First-principles data

tetragonal SnVRh2 in I4/mmm, No. 139 by r2SCAN -> formation enthalpy -0.49 eV/atom
double perovskite MnCoY2O6 by r2SCAN -> formation enthalpy -2.86 eV/atom
rhombohedral PbNiB2O6 in R-3, No. 148 by HSE06 -> formation enthalpy -1.80 eV/atom
orthorhombic Ni2Sc2Ge3 in Cmcm, No. 63 by r2SCAN -> formation enthalpy -0.72 eV/atom
trigonal Pt2KSe3 in P-3m1, No. 164 by r²SCAN+rVV10 -> formation enthalpy -0.71 eV/atom
cubic ordered ZnSe0.875S0.125 in F-43m, No. 216 by HSE06 -> formation enthalpy -0.88 eV/atom
cubic TaTi7N8 in Fm-3m, No. 225 by PBEsol -> formation enthalpy -1.83 eV/atom
monoclinic MgCu2SiSeS3 in Cm, No. 8 by r2SCAN -> formation enthalpy -0.79 eV/atom
orthorhombic WZn3N4 in Pmn21, No. 31 by r2SCAN -> formation enthalpy -0.42 eV/atom
cubic FeMo24W7 in Fm-3m, No. 225 by r2SCAN -> formation enthalpy 0.02 eV/atom
monoclinic AuAgTe4 in P2/c, No. 13 by r²SCAN+rVV10 -> formation enthalpy -0.08 eV/atom
monoclinic NbTlO4 in P2/c, No. 13 by r2SCAN -> formation enthalpy -2.04 eV/atom
rhombohedral LaSiTe3 in R-3, No. 148 by r2SCAN -> formation enthalpy -0.94 eV/atom
monoclinic Ni7CoSi8 in Pm, No. 6 by r2SCAN -> formation enthalpy -0.47 eV/atom
GdZrP in I4/mmm by r2SCAN -> formation enthalpy -1.18 eV/atom
Zr4Co2In5 in P2/m by r2SCAN -> formation enthalpy -0.40 eV/atom
LiNi4O5 in I4/m by r2SCAN -> formation enthalpy -1.30 eV/atom
thortveitite-type Mg2As2O7 in C2/m, No. 12 by r²SCAN+rVV10 -> formation enthalpy -2.09 eV/atom
hexagonal AlTa2C in P63/mmc, No. 194 by LDA -> formation enthalpy -0.58 eV/atom
tetragonal In2TeSe2 in I41md, No. 109 by r2SCAN -> formation enthalpy -0.62 eV/atom
monoclinic PtBa4 in P2/m, No. 10 by r2SCAN -> formation enthalpy -0.47 eV/atom
hexagonal close-packed Pt, no spin by r2SCAN -> formation enthalpy 0.06 eV/atom
orthorhombic Sc3AsS in Pnma, No. 62 by PBEsol -> formation enthalpy -1.44 eV/atom
monoclinic ordered CuAlTe1.5Se0.5 in C2, No. 5 by r²SCAN+rVV10 -> formation enthalpy -0.47 eV/atom
eta-Fe3Nb3N by r²SCAN+rVV10 -> formation enthalpy -0.50 eV/atom
Hf3HgN in Cmcm by r2SCAN -> formation enthalpy -0.93 eV/atom
full-Heusler InCrCo2 by r2SCAN -> formation enthalpy 0.20 eV/atom
tetragonal AlAg3 in P4/nmm, No. 129 by r2SCAN -> formation enthalpy 0.00 eV/atom
orthorhombic Cu3AsS4 by r²SCAN+rVV10 -> formation enthalpy -0.28 eV/atom; vs observed: formation enthalpy = -172.2 kJ/mol (powder, 298 K, EMF)
rhombohedral MoV3O6 in R3, No. 146 by r²SCAN+U -> formation enthalpy -2.35 eV/atom
orthorhombic LaCaGe3 in Cmcm, No. 63 by r2SCAN -> formation enthalpy -0.72 eV/atom
hexagonal Ni4CaB in P6/mmm, No. 191 by r2SCAN -> formation enthalpy -0.28 eV/atom